Simulation summary

ordered Mg₀.₂₅Zn₀.₇₅CN₂ (No. 166) by r2SCAN meta-GGA -> theoretical smallest direct gap 3.052 eV
ordered PtSi₀.₂₅Ge₀.₇₅ (No. 6) by DFT-LDA (remark: doubtful: it includes the strain energy of another functional's geometry) -> energy of formation -0.55 eV/atom
TiPtSi₂ (No. 47) by PET-MAD-S 1.6 (machine-learned potential) (remark: doubtful: it relaxed to a cell whose proportions differ from the given one's by over 8%) -> volume 14.0 Å³/atom
HgSnBi₂ (No. 122) by PET-OMAD-S (machine-learned potential) (remark: without LO-TO splitting) -> top optical phonon 141 cm-1
GdTaS₄ (No. 15) by r2SCAN meta-GGA -> volume 22.0 Å³/atom
MnNi6Cd (P-6m2) by r2SCAN meta-GGA -> density 8.972 g/cm³, mean distance to the nearest neighbour 2.502 Å, lattice constant a 5.177 Å, lattice constant c 4.143 Å, mean distance from the Cd site to its 12 nearest neighbours 2.598 Å
lead cyanamide (No. 194) by WC -> volume 17.5 Å³/atom; vs observed: PbCN2 (Pna21): volume = 15.75 Å³/atom (diffraction)
Ru₃PtAl₄ (No. 166) by HSE06 hybrid DFT -> theoretical band gap 0.00 eV